We ran rMS-RPBEl on a neutral P vacancy in La3P2S (P-3m1) (54-atom cell) and found that its density of states within about 0.4 eV of the Fermi level is 0.375 states/eV per atom.
When a (0001)-oriented film of La-Pt-Zn compound La$_{2}$Pt$_{6}$Zn (thickness ≈ 12 Å, indices referred to the ordered cell, Pd substituted for the outermost Pt) is calculated with mBEEF, the work function is 4.58 eV.
When the (110) facet of tetragonal ordered MgS$_{0.5}$Te$_{0.5}$ (I$\bar{4}$2d, No. 122) (4.3 Å thick film) is calculated with HSE06, the computed band gap is 3.91 eV.
When the (110) facet of cubic Mg-Nb-Ir compound Mg$_{2}$NbIr (F$\bar{4}$3m, No. 216) (13.5 Å thick film) is calculated with HSE06, the work function is 4.04 eV.
We ran r2SCAN+D3(BJ)-ATM on the (010) facet of orthorhombic Nb-W-Mo compound NbW$_{2}$Mo$_{3}$ (Cmmm, No. 65) (9.5 Å thick film) and found that its work function is 3.89 eV.
When the (11$\bar{2}$0) facet of hexagonal potassium copper telluride KCuTe (P$\bar{6}$m2, No. 187) (6.6 Å thick film) is calculated with r2SCAN, the surface energy is 0.37 J/m².
We ran OFR2 on Pb$_\text{Si}$ (site 1 of 7) in monoclinic ordered Sn$_{0.25}$Ge$_{0.3125}$Si$_{0.4375}$ (Cm, No. 8) (substituted fraction x = 1/14) (remark: doubtful: it includes the strain energy of another functional's geometry) and found that its substitution energy is 0.85 eV.
We ran r2SCAN+rVV10 on Pb$_\text{Bi}$ in tetragonal Ba-Au-Bi compound Ba$_{2}$Au$_{7}$Bi (P$\bar{4}$m2, No. 115) (substituted fraction x = 1/4) and found that its density of states within about 0.4 eV of the Fermi level is 0.325 states/eV per atom.
When the (001) facet of tetragonal calcium iridium silicide CaIr$_{4}$Si$_{2}$ (P4$_{2}$/mnm, No. 136) (3.8 Å thick film) is calculated with HSE06, the computed band gap is 0.00 eV.
When a neutral O interstitial in V6Ge2P (P31m) (27-atom cell) is calculated with LDA, the density of states within about 0.4 eV of the Fermi level is 0.783 states/eV per atom.
We ran r2SCAN on the (010) facet of monoclinic calcium manganese fluoride CaMnF$_{6}$ (C2/m, No. 12) (14.3 Å thick film) and found that its largest spin moment on one atom is 2.564 μB.
We ran PBEsol on a sheet of GeP (R3m) (2 layers) and found that its computed smallest direct gap is 1.668 eV. When bulk GeP (C2/m) is measured, the band gap is 0.9 eV.